crystal; symmetry; case; functional; volume [Å³/atom]; experiment
NiIrW₂; Pmm2, orthorhombic; uniaxially strained by -1.5% along [100]; HSE12s; 13.8; -
Ga5AgS8; F-43m; -; r2SCAN meta-GGA; 19.3; -
Pb₄C₃Ge; I4̄2m, tetragonal; -; DFT (PBEsol); 21.2; -
InAl₃As₃Bi; P3m1, trigonal; -; LAK; 27.5; -
ScNbAs; P4/nmm; -; PET-OMAD-S (machine-learned potential); 18.0; -
Au₃Ba₂Si; Pmm2, orthorhombic; -; BLYP; 29.9; -
Y₂C₃N₆; C2/m, monoclinic; -3% biaxial strain parallel to (001); r2SCAN meta-GGA; 12.1; -
Mg₂SSe; P4̄m2, tetragonal; -; r2SCAN meta-GGA; 24.3; -
Nb₂S₃O; Pm, monoclinic; -; HSE06+D3(BJ); 17.4; -
ZrZnAl2; Cmmm; -; HSE06 hybrid DFT; 16.8; -
BSeCl; Amm2, orthorhombic; -; HSE06+D3; 26.3; -
SO₂; Aea2, orthorhombic; P = 1 GPa; rev-vdW-DF2; 16.6; SO2 (Aea2) at ambient pressure: volume = 18.45 Å³/atom (143 K, diffraction)
V₃Ta₃N₄; P4mm, tetragonal; -; r2SCAN meta-GGA; 10.9; -
YSi₂TaO₈; I4̄m2, tetragonal; -; SG4; 11.0; -
Bi2WO6; Aea2; -; DFT (PBEsol); 13.8; Bi2WO6 (Pca21): volume = 13.53 Å³/atom (296 K, diffraction)
CdBa₂B₂O₆; C2/m, monoclinic; -; r2SCAN meta-GGA; 13.6; -